Compound  Symmetry  Case  Functional  Remark  Result  experiment
cubic Cl6 Re1 Tl2  #225  -  HSE06  not the ground state  net magnetization 0.3 μB per atom  -
tetragonal La5 P1 Se4  #139  -  r2SCAN  -  density of states within about 0.2 eV of the Fermi energy 0.491 states/eV per atom  -
triclinic As1 La6 P2 Te3  #2  V_Te⁰ center (site 1 of 2), 36-atom cell, from the pure elements  PET-OMAD-S (machine-learned potential)  -  E_form 3.0 eV  -
monoclinic In3 Pt2 Y2  #12  -  PET-MAD-S 1.6 (machine-learned potential)  -  ΔE_f -0.9 eV per atom  -
Pb3Mn3P2TeO14  P321  -  vdW-DF2  not the ground state  highest spin moment of any atom 4.396 Bohr magnetons  -
cubic Ge1 Mn2 Ta1  #225  -  r²SCAN+rVV10  -  mean atomic volume 14 Å^3/atom  -
tetragonal BaZrO₃ (BZO)  #140  Sr_Ba center, 1 in 8  HISS  -  calculated maximum gap around the Fermi energy 5.644 eV; calculated electronic gap between occupied and empty levels 5.644 eV  BaZrO3 (Pm-3m): optical gap = 4.76 eV (assuming an indirect gap, at an unstated temperature, from a Tauc plot of transmission, on a single crystal)
orthorhombic Bi1 Co1 Cu1 In1 (110) surface  #26  16.1 Å film  BEEF-vdW  doubtful: it includes the strain energy of another functional's geometry  surface energy per unit area 0.6 J/m²  -